First-principles data

PBE+D3(BJ) run on Janus PtSSe in No. 156 finished: average volume per atom = 18.4 A^3/atom
DFT (PBE) run on Ti4CoNi3Si4 in No. 6 finished: average volume per atom = 13.2 A^3/atom
DFT (r2SCAN) run on α-cristobalite SiO2 in P41212, +1.2% uniaxial strain along [100] finished: average volume per atom = 14.6 A^3/atom [measured: unstrained SiO2 (P41212): volume = 14.35 Å³/atom (diffraction)]
PBE+D3(BJ) run on rock-salt BiSe finished: average volume per atom = 28.0 A^3/atom [measured: volume = 26.87 Å³/atom (diffraction)]
MACE-MPA-0 (machine-learned potential) run on CoNiSi4 in No. 166 finished: average volume per atom = 13.1 A^3/atom
PET-MAD-S 1.6 (machine-learned potential) run on PtNiSi2 in Pmn21, -2% biaxial strain in the (001) plane finished: average volume per atom = 13.4 A^3/atom
SevenNet-0 (machine-learned potential) run on Fe3Ni2 in C2/m, -1.5% uniaxial strain along [001] finished: average volume per atom = 11.2 A^3/atom
DFT (PBEsol) run on HoAs in No. 225 (remark: not the ground state) finished: average volume per atom = 23.5 A^3/atom [measured: volume = 24.00 Å³/atom (diffraction)]
MACE-MPA-0 (machine-learned potential) run on Pd3AgCu2Sn2 in Pm, +1.6% biaxial strain in the (001) plane finished: average volume per atom = 16.6 A^3/atom
DFT (PBE) run on Sr2HfTiO6 in No. 12 finished: average volume per atom = 13.1 A^3/atom
DFT (PBE) run on MgSnN2 in R3m, +2% uniaxial strain along [0001] finished: average volume per atom = 14.7 A^3/atom
CHGNet 0.3.0 (machine-learned potential) run on CuPt-ordered InAs0.5Sb0.5 in No. 160, (10-10) plane strained biaxially by +0.5% finished: average volume per atom = 32.7 A^3/atom